Computed values

DFT (r2SCAN) predicts that TiNiCuSi2 in I-4m2 has a mean atomic volume of 13.0 Å3/atom.
r2SCAN+D3(BJ)-ATM gives Rb3K3Te2SSe3 in R3 a mean atomic volume of 38.4 Å3/atom.
PET-MAD-S 1.6 (machine-learned potential) gives NaAgYInI6 in R3 a mean atomic volume of 39.4 Å3/atom.
DFT (LDA) gives CaCdYZn in P4mm a mean atomic volume of 23.2 Å3/atom.
MACE-MPA-0+D3(BJ) (machine-learned potential) gives Cd3ZnS3Te in Pm a mean atomic volume of 25.9 Å3/atom.
MACE-MPA-0 (machine-learned potential) gives Ag4O3 in I41/amd a mean atomic volume of 16.9 Å3/atom.
DFT (PBEsol) gives LaAgOS in P4/nmm a mean atomic volume of 17.9 Å3/atom. When it is measured, the volume is 18.74 Å³/atom (diffraction).
PET-MAD-S 1.6 (machine-learned potential) predicts that Cu2CdSiSeTe3 in Cm (-2% uniaxial strain along [100]) has a mean atomic volume of 26.4 Å3/atom.
SCAN gives CsRb2Au3Sb2 in R-3m a mean atomic volume of 34.4 Å3/atom.
DFT (PBEsol) gives α-Bi2O3 (at 5 gigapascals) a mean atomic volume of 15.3 Å3/atom. When Bi2O3 (P21/c) at ambient pressure is measured, the volume is 16.51 Å³/atom (diffraction).
r2SCAN+rVV10 gives MgScTiCSn in Pmmm (uniaxial strain ε = +1.5% along [010]) a mean atomic volume of 16.9 Å3/atom.
MACE-MPA-0 (machine-learned potential) predicts that Mg2Cd5S7 in R3m has a mean atomic volume of 25.4 Å3/atom.
DFT (r2SCAN) gives Cu2InAlSeS3 in P1 a mean atomic volume of 20.5 Å3/atom.
DFT (r2SCAN) predicts that Ba4CuZn in P4/mmm has a mean atomic volume of 42.1 Å3/atom.
DFT (LDA) gives RuB in I41md a mean atomic volume of 9.8 Å3/atom.
PET-OMat-S (machine-learned potential) predicts that LaSc3GaN5 in R3m has a mean atomic volume of 12.4 Å3/atom.
DFT (LDA) gives wurtzite MgSe (uniaxial strain ε = +1.5% along [1-100]) a mean atomic volume of 25.4 Å3/atom.
hybrid DFT (HSE06) predicts that In3Au6Bi2Sb in P1 has a mean atomic volume of 22.7 Å3/atom.
GFN1-xTB (tight binding) gives TiMoS3Se in P3m1 (uniaxial strain ε = +1.5% along [11-20]) (remark: doubtful: it relaxed to a cell whose proportions differ from the given one's by over 8%) a mean atomic volume of 18.2 Å3/atom.
MACE-MPA-0 (machine-learned potential) predicts that BaCuBSe3 in C2/m (at 4 gigapascals) has a mean atomic volume of 22.9 Å3/atom.
HSE12 gives Na2PdPtP2S8 in Fmmm a mean atomic volume of 24.3 Å3/atom.
HSEsol+SOC gives Y4HfZrN6 in C2/m (-2.4% biaxial strain in the (001) plane) a mean atomic volume of 12.7 Å3/atom.
GAM gives ScAlN2 in R-3m a mean atomic volume of 10.0 Å3/atom.
DFT (r2SCAN) predicts that Al3P2As in P3m1 (biaxial ε∥ = +2.25%, (0001) plane) has a mean atomic volume of 22.0 Å3/atom.
DFT (r2SCAN) gives Rb2PbCd2Se4 in C2/m (uniaxial strain ε = +2% along [010]) a mean atomic volume of 31.9 Å3/atom.
BLYP gives HfSeH2 in R3m (biaxial ε∥ = -1.5%, (0001) plane) a mean atomic volume of 12.4 Å3/atom.
DFT (r2SCAN) gives zinc-blende CdSe in F-43m (-1.5% biaxial strain in the (111) plane) a mean atomic volume of 28.4 Å3/atom. Experiment gives unstrained CdSe (P63mc) a volume of 28.05 Å³/atom (diffraction).
AM05 predicts that Cs3Au2I in P4/mmm has a mean atomic volume of 41.6 Å3/atom.
PET-OMAD-S (machine-learned potential) gives VSi in P213 a mean atomic volume of 13.0 Å3/atom.
PET-OMat-S (machine-learned potential) predicts that HfSiO4 in I41/amd has a mean atomic volume of 11.0 Å3/atom. In the lab, HfSiO4 (I41/amd) shows a volume of 10.73 Å³/atom (diffraction).
PET-OMAD-S (machine-learned potential) predicts that Pt3In2S2 in R-3m has a mean atomic volume of 18.9 Å3/atom.
DFT (r2SCAN) predicts that BaAgP in P63/mmc has a mean atomic volume of 26.2 Å3/atom. Measurements on it find a volume of 25.76 Å³/atom (diffraction).